Computed values

* tetragonal Mg3Zn2Se5 [I-4m2, #119], uniaxial strain ε = +2% along [110]: r2SCAN meta-GGA wavenumber of the lowest-lying optical phonon at the Brillouin zone centre (negative if imaginary) 50.77 cm-1, mean electronic dielectric constant ε_∞ 5.003, mean long-wavelength refractive index 2.237
* triclinic Mg5ZnS2Se2Te2 [P1, #1]: PET-MAD-S 1.6 (machine-learned potential) Voigt–Reuss–Hill shear modulus 18.93 GPa, Hill Young's modulus E_H 50.18 GPa, ω_max(Γ) of the simulation cell 337.3 cm-1, E_mix (ref. Zn3SSeTe and Mg3SSeTe, both Cm) 14.46 meV per atom, Poisson's ratio from the Hill-averaged bulk and shear moduli 0.326, v_L (polycrystal) 4.596 km/s
* orthorhombic AlB3P2Bi2 [Cmm2, #35]: DFT-LDA ΔE_f 0.37 eV atom⁻¹
* tetragonal TiVC [I4_1md, #109]: r2SCAN meta-GGA phonon contribution to the basal-plane electrical resistivity at 300 K 45.33 μΩ cm, ρ_c (phonon-limited, 300 K) 170.3 μΩ cm, λ_e-ph 0.282, electronic MFP λ_e (T = 300 K) 3.687 nm
* InGaSe2I2 [Cm], -1.5% biaxial strain in the (010) plane: r²SCAN+D3(BJ) longest center-to-vertex distance in the In coordination polyhedron 2.686 Å, lattice strain perpendicular to the (010) planes 0.503 %
* TaTiGe [I4/mmm]: DFT (PBEsol) volume 15.9 Å³/atom
* orthorhombic Sn5Ge4Si [Imm2, #44], pressure: 4 GPa: r2SCAN meta-GGA unit cell dimension a 4.217 Å, cell parameter along the b axis 4.220 Å, lattice constant c 29.95 Å, D_calc 5.683 g/cc, average nearest-neighbor distance 2.561 Å, minimum distance from Sn to its nearest neighbors 2.590 Å
* Si-III, uniaxial strain ε = +3% along [001]: modified Tersoff (force field) volume 18.2 Å³/atom [measured: unstrained Si (Ia-3): volume 18.26 Å³/atom (diffraction)]
* trigonal CsPdO6I [P312, #149]: r2SCAN meta-GGA volume 17.6 Å³/atom
* LaAu5Zn [I-4m2]: DFT (PBEsol) ΔE_f -0.50 eV atom⁻¹
* tetragonal GdSnC [P4/nmm, #129], with the lattice vectors of GdSnO: DFT (PBEsol) (remark: without LO-TO splitting) top zone-centre optical mode 444 cm-1
* SnGe3C2 [Cm], at 8 GPa: mBEEF theoretical bandgap energy 0.00 eV
* monoclinic Cs2PuBr5Cl [Cm, #8]: PBEsol+U largest local spin magnetic moment μ_spin 4.112 Bohr magnetons
* Cd6Zn2SSe7 [P3m1]: HSE06 hybrid DFT theoretical bandgap energy 1.60 eV
* trigonal InGa3P3Sb [P3m1, #156], +1.6% (11-20) biaxial strain: AM05 volume 24.1 Å³/atom
* Cu2ZnHfS4 [I-42m]: r2SCAN meta-GGA wavenumber of the lowest-lying optical phonon at the Brillouin zone centre (negative if imaginary) 66.57 cm-1, mean electronic dielectric constant ε_∞ 7.479, mean long-wavelength refractive index 2.735